At the HSE06 level, CoMgSrF6(10-12) surface (P-31c, trigonal) (top layer 2 F, then 2 F and MgCo, from the bulk band edges) shows an E_vac − E_VBM of 7.18 eV.
According to HSE06, GaHg2AgS4(110) surface (I-42m, tetragonal) (top layer half a plane of Hg, then S, from the bulk band edges) has an E_vac − E_VBM of 6.46 eV.
According to r²SCAN, Al3GaN4(110) surface (P-43m, cubic) (top layer Al2N2, then GaAlN2, from the bulk band edges) has an E_vac − E_VBM of 6.28 eV.
At the r²SCAN level, CuBaSeF(101) surface (P4/nmm, tetragonal) (top layer Se, then CuF, from the bulk band edges) shows an E_vac − E_VBM of 3.84 eV. In experiments on CuBaSeF (P4/nmm), the ionisation energy is 5.17 eV (film, XPS/UPS).
According to HSE06, La10S19(001) surface (P42/n, tetragonal) (top layer 2 S, then S, from the bulk band edges) has an E_vac − E_VBM of 5.94 eV.
At the HSE06 level, beta-WSi2(10-10) surface (top layer half a plane of W, then 2 Si, from the bulk band edges) shows an E_vac − E_VBM of 3.99 eV.
At the HSE06 level, Sc2MnSe4(100) surface (Fd-3m, cubic) (top layer half a plane of Mn, then Sc2Se4, from the bulk band edges) shows an E_vac − E_VBM of 6.05 eV.
At the HSE06 level, Ti2Ba3S7(101) surface (I4/mmm, tetragonal) (top layer half a plane of Ba, then S, from the bulk band edges) shows an E_vac − E_VBM of 4.63 eV.